Simulation summary

According to GGA-PBEsol, the neutral point defect As_i in Al2AsSb (P3m1, #156) (48-atom host supercell) (remark: doubtful) has a net spin magnetic moment per cell of 0.090 μB and a max. atomic spin moment ms of 0.012 μB.
At the GGA-PBEsol level, BaSi2 (11-20) (P6/mmm, #191) (8.2 Å thick film) shows a WF of 3.2 eV.
According to r²SCAN, a sheet of W4SeS7 (R3m) (1 layer) (remark: doubtful) has an ionization potential of 5.9 eV.
At the GGA-PBE level, In3GaSb4 (P-43m, #215) shows an E_mix (ref. InSb and GaSb, both F-43m) of 10.33 meV atom⁻¹.
At the HSE level, the (110) surface of zinc-blende ZnSe (F-43m) (12.2 Å film) shows an ionization potential of 6.3 eV. As measured, the (110) surface of ZnSe (F-43m) has an ionisation energy of 6.82 eV ((110) face).
According to GGA-PBE, the point defect C_N (site 1 of 4) in Ti6NbN7 (R-3m, #166) (C doping level: 14.3%) has a DOS within ~0.4 eV of EF of 0.422 states/eV per atom.
At the DFT-LDA level, SnGe3Se2Te2 (Cm, #8) shows an effective mass of electrons of 0.33 mₑ.
According to DFT-LDA, Ru2CoPtSi8 (P2/m, #10) has an average distance d_avg from Ru to the 8 nearest atoms of 2.417 Å.
At the DFT-LDA level, a neutral Hf vacancy in HfZrO4 (P-4m2) (24-atom cell) shows a net spin magnetic moment per cell of 4.001 μB and a max. atomic spin moment ms of 0.542 μB.
At the GGA-PBE level, PtPd2Ni3Si3 (010) (Amm2, #38) (5.3 Å thick film) shows a DOS within ~0.2 eV of EF of 0.352 states/eV per atom.
According to GGA-PBEsol, K4BrCl3 (Pm-3m, #221) has a ⟨ε∞⟩ of 2.438, a long-wavelength index of refraction (isotropic average) of 1.562 and a birefringence Δn (ne − no) of 0.000.
At the GGA-PBE level, the neutral point defect V_Sr in cubic SrTiO3 (40 atoms per supercell, pure elements as reference) (remark: doubtful: it includes the strain energy of another functional's geometry) shows a ΔEf of 8.3 eV.